Zr3VC4 (Pm-3m), +2% biaxial strain in the (110) plane
functional: PET-OMat-S (machine-learned potential)
average volume per atom: 12 Å³ per atom

ordered IrSi0.25Ge0.75 (#6)
functional: DFT (r2SCAN)
average volume per atom: 15 Å³ per atom

ordered PbS0.5Se0.5 (#123), 1 GPa
functional: DFT (PBE)
average volume per atom: 28 Å³ per atom

ordered Si0.5Ge0.5NF (#65), 1.5 GPa
functional: PBE+D3(BJ)
average volume per atom: 10 Å³ per atom

PdNi6Al (#123)
functional: PET-OMat-S (machine-learned potential)
average volume per atom: 12 Å³ per atom

rocksalt SrSe (#225), 4 GPa
functional: CHGNet 0.3.0+D3(BJ) (machine-learned potential)
average volume per atom: 28 Å³ per atom
lab value: SrSe (Fm-3m) at ambient pressure: volume 30.23 Å³/atom (diffraction)

ordered SnGe0.5Si0.5O3 (#146)
functional: DFT (PBEsol)
average volume per atom: 14 Å³ per atom

Fe2Te3O9 (#176)
functional: PBE+U
average volume per atom: 16 Å³ per atom

Ag2ZnSnO4 (#164)
functional: DFT (PBE)
average volume per atom: 15 Å³ per atom

ordered GaSb0.75As0.25 (#25)
functional: SevenNet-l3i5 (machine-learned potential)
average volume per atom: 28 Å³ per atom

Ag5In4Sn (Cm), -2% biaxial strain in the (010) plane
functional: DFT (r2SCAN)
average volume per atom: 21 Å³ per atom

ordered Sn0.25Ge1.75C (#8)
functional: DFT-LDA
average volume per atom: 15 Å³ per atom

TaP (I41md), -4.5% uniaxial strain along [100]
functional: DFT (PBEsol)
average volume per atom: 15 Å³ per atom

GeSi3O8 (C2/m), +0.75% biaxial strain in the (100) plane
functional: rigid-ion Morse (force field)
average volume per atom: 9 Å³ per atom

Co3PdSi8 (#47)
functional: DFT (PBEsol)
average volume per atom: 13 Å³ per atom

marcasite-type RuAs2, +0.8% equibiaxial strain in (001)
functional: MACE-MPA-0 (machine-learned potential)
average volume per atom: 17 Å³ per atom
lab value: unstrained RuAs2 (Pnnm): volume 16.61 Å³/atom (diffraction)